{"compound": "Pb3STeSe", "space_group": "C2/m", "system": "-1.2% biaxial strain in the (100) plane", "method": "r2SCANh", "calculated minimum vertical band gap [eV]": 1.075, "strain energy [meV atom⁻¹]": 1.839, "average in-plane stress (tensile positive) [GPa]": -0.827}
{"compound": "Lu2GeTe", "space_group": "I-42d", "method": "PBEsol", "calculated minimum vertical band gap [eV]": 0.333}
{"compound": "Tl3TeO3F3", "space_group": "R3", "method": "revPBE0", "calculated minimum vertical band gap [eV]": 4.725, "median optical transition energy [eV]": 8.832}
{"compound": "Be3Hg3SeTe5", "space_group": "P3m1", "system": "+2% uniaxial strain along [0001], other dimensions held", "method": "MN12-SX", "calculated minimum vertical band gap [eV]": 0.242}
{"compound": "GaIn3Se4", "space_group": "R3m", "system": "under biaxial strain of +1% in the (0001) plane", "method": "r2SCAN-L", "calculated minimum vertical band gap [eV]": 0.573}
{"compound": "TlNbOBr4", "space_group": "C2", "system": "+1.6% biaxial strain in the (010) plane", "method": "B1WC", "calculated minimum vertical band gap [eV]": 2.311}
{"compound": "Mo2AgAlO8", "space_group": "P-3m1", "method": "DD-r2SCANH", "calculated minimum vertical band gap [eV]": 6.474}
{"compound": "Ti2LaKO6", "space_group": "Amm2", "method": "LDA", "calculated minimum vertical band gap [eV]": 1.961}
{"compound": "orthorhombic SiS2", "space_group": "Ibam", "system": "under uniaxial strain of +2% in the [001] direction, other dimensions fixed", "method": "LDA", "calculated minimum vertical band gap [eV]": 3.132}
{"compound": "C4H8N2S2", "space_group": "C2/c", "system": "at a pressure of 4 GPa", "method": "r2SCAN+D3(BJ)", "calculated minimum vertical band gap [eV]": 3.981}
{"compound": "GaIn4Sb5", "space_group": "I-4", "experiment": "Ga0.2In0.8Sb (alloy, F-43m): band gap = 0.23 eV (polycrystal, 300 K, electrical and optical)", "method": "r2SCAN", "remark": "doubtful: the gap is so narrow that the bands may be crossed or inverted", "calculated minimum vertical band gap [eV]": 0.068}
{"compound": "CaInAsS", "space_group": "R3m", "method": "B1WC", "calculated minimum vertical band gap [eV]": 1.375}
{"compound": "CdPb2S2Se", "space_group": "Imm2", "system": "[001]–[100] shear strain: +1.5%", "method": "evGW0@r2SCAN", "calculated minimum vertical band gap [eV]": 1.657}
{"compound": "Te2Se", "space_group": "P63mc", "system": "-1.5% axial strain in the [0001] direction", "method": "rev-vdW-DF2", "calculated minimum vertical band gap [eV]": 0.376}
{"compound": "α-PbO2-type SnO2", "space_group": "Pbcn", "experiment": "SnO2 (Pbcn): band gap = 3.74 eV (film, optical transmission)", "method": "HSEsol", "calculated minimum vertical band gap [eV]": 3.081, "median optical transition energy [eV]": 10.86}
{"compound": "C6H2B2Cl2O4", "space_group": "P-1", "system": "at a pressure of 4 GPa", "method": "DD-RSH-CAM", "calculated minimum vertical band gap [eV]": 5.853}
{"compound": "Ga2Mg3O6", "space_group": "R3m", "system": "fixed Mg3In2O6 cell", "method": "HSE06", "calculated minimum vertical band gap [eV]": 3.278}
{"compound": "SnCdSSe", "space_group": "P63mc", "method": "r2SCAN+rVV10", "calculated minimum vertical band gap [eV]": 0.623}
{"compound": "SbNS2F6", "space_group": "C2/m", "method": "HSE06+D3", "calculated minimum vertical band gap [eV]": 3.637}
{"compound": "CO2", "space_group": "Pbcn", "method": "HSE06+D3", "calculated minimum vertical band gap [eV]": 8.334, "directionally averaged hole effective mass (harmonic mean) [mₑ]": 3.485}
{"compound": "LaBiIn2O6", "space_group": "Pmn21", "system": "-1% biaxial strain in the (010) plane", "method": "HSE06", "calculated minimum vertical band gap [eV]": 4.100, "median optical transition energy [eV]": 7.971}
{"compound": "Sr2CaMgCl8", "space_group": "Cmmm", "system": "+1% biaxial strain in the (100) plane", "method": "PBEsol+D3(BJ)", "calculated minimum vertical band gap [eV]": 4.707}
{"compound": "La2PbO4", "space_group": "Cmcm", "method": "r2SCAN", "calculated minimum vertical band gap [eV]": 3.376}
{"compound": "LaSrNaBr6", "space_group": "P3", "method": "evGW0@r2SCAN", "calculated minimum vertical band gap [eV]": 6.723}
{"compound": "AgLiSO4", "space_group": "I-4", "method": "HSE06", "calculated minimum vertical band gap [eV]": 5.172}
{"compound": "CsMg2Cd2As3", "space_group": "Pmmm", "method": "r2SCAN", "calculated minimum vertical band gap [eV]": 1.067}
{"compound": "LiNa2VSe4", "space_group": "I-42m", "method": "rSCAN", "calculated minimum vertical band gap [eV]": 1.027}
{"compound": "Ti7HfN8O4", "space_group": "Imm2", "system": "fixed HfZr7N8O4 cell", "method": "SCAN", "calculated minimum vertical band gap [eV]": 1.224}
{"compound": "La2Zr2O7", "space_group": "Fd-3m", "system": "+2% biaxial strain in the (001) plane", "method": "HISS", "calculated minimum vertical band gap [eV]": 6.325, "directionally averaged hole effective mass (harmonic mean) [mₑ]": 0.818}
{"compound": "InGa3Al2N6", "space_group": "R3", "method": "HSE06@PBE", "calculated minimum vertical band gap [eV]": 3.210}
{"compound": "Cd4Te2SSe", "space_group": "Cm", "method": "GW (G₀W₀@HSE06)", "calculated minimum vertical band gap [eV]": 1.586}
{"compound": "C10H7Sb3", "space_group": "P-1", "method": "HSE06+D3", "calculated minimum vertical band gap [eV]": 1.478}